First-principles data

[PET-OMAD-S (machine-learned potential)] TiW2 (space group No. 139) (remark: without LO-TO splitting): highest optical phonon frequency at Γ = 249 cm⁻¹
[PBEsol] rutile ZnF2 (space group No. 136), 9 GPa: computed Eg^dir = 3.428 eV; vs expt.: ZnF2 (P42/mnm) at ambient pressure: band gap = 7.0 eV
[PET-OMAD-S (machine-learned potential)] YTlTe2 (space group No. 166): bulk modulus K = 35 GPa
[PET-MAD-S 1.6+D3(BJ) (machine-learned potential)] ordered Mg0.5Hg0.5S (space group No. 115), -1% [001] uniaxial strain: energy difference ΔE with respect to the unstrained lattice = 0.152 meV per atom, uniaxial stress (tension positive) = -0.199 GPa
[PBE+D3(BJ)] ordered K0.5Li0.5I (space group No. 123): mean atomic volume = 35.7 Å³ per atom
[r2SCAN] HfSiC2 (space group No. 160), +2% [0001] uniaxial strain, lateral dimensions fixed (remark: doubtful): electron effective mass = 0.63 m0
[LDA+SOC] zinc-blende InP (space group No. 216): harmonic average of the effective mass of holes over crystal directions = 0.111 m0; vs expt.: hole mass = 0.64 m_e (weighted average)
[LDA] C54 TiSi2 (space group Fddd), at 8 GPa: mean atomic volume = 12.9 Å³ per atom; vs expt.: TiSi2 (Fddd) at ambient pressure: volume = 14.14 Å³/atom (diffraction)
[r2SCAN] Ti3Sb (space group No. 194): density = 6.261 g/cc, average nearest-neighbour interatomic distance = 2.877 Å, cell length a = 5.846 Å, cell length c = 4.755 Å, mean bond length between the Sb site and its 12 nearest neighbours = 2.930 Å
[PBEsol] B1 SrS: electron effective mass = 0.40 m0
[PET-OMAD-S (machine-learned potential)] AlAg (space group No. 123): polycrystalline transverse sound velocity = 1.609 km s⁻¹, ΘD (elastic) = 215.1 K
[PET-MAD-S 1.6 (machine-learned potential)] Mg2SiO4 (space group Fd-3m), +1.6% biaxial strain in the (001) plane: directionally averaged lattice thermal conductivity κL at 300 K = 21.72 W/(m K), in-plane (⊥ c) lattice thermal conductivity at 300 K = 20.32 W/(m K), c-axis κ_lat at 300 K = 24.50 W/(m K), κl,avg (300 K, no isotope scattering) = 22.26 W/(m K); vs expt.: unstrained Mg2SiO4 (forsterite, Pnma): thermal conductivity = 3.3 W/(m K) (ceramic), thermal conductivity = 5.13 W/(m K) (295 K)
[PBE+D3] sinoite (Si2N2O): computed Eg^dir = 5.780 eV
[r2SCAN] rock-salt HfN, (110) plane strained biaxially by -1.2%: mean density of states in a window of roughly ±0.2 eV centred on EF = 0.292 states/eV per atom, mean Fermi velocity ⟨vF⟩ = 11.17 10⁵ m/s, polarization-averaged intraband plasma energy = 9.422 eV, orientationally averaged ρλ figure of merit = 6.506 10⁻¹⁶ Ω m², energy difference ΔE with respect to the unstrained lattice = 5.648 meV per atom, mean in-plane normal stress in the tension-positive convention = -6.695 GPa; vs expt.: HfN (Fm-3m): plasma energy = 7.3 eV (film, 295 K, Drude-Lorentz fit to published optical spectra)
[r2SCAN] CoAuAl2 (space group Fm-3m): mean atomic volume = 13.6 Å³ per atom
[PET-OMAD-S (machine-learned potential)] Sc3BPb (space group No. 221): bulk modulus K = 80 GPa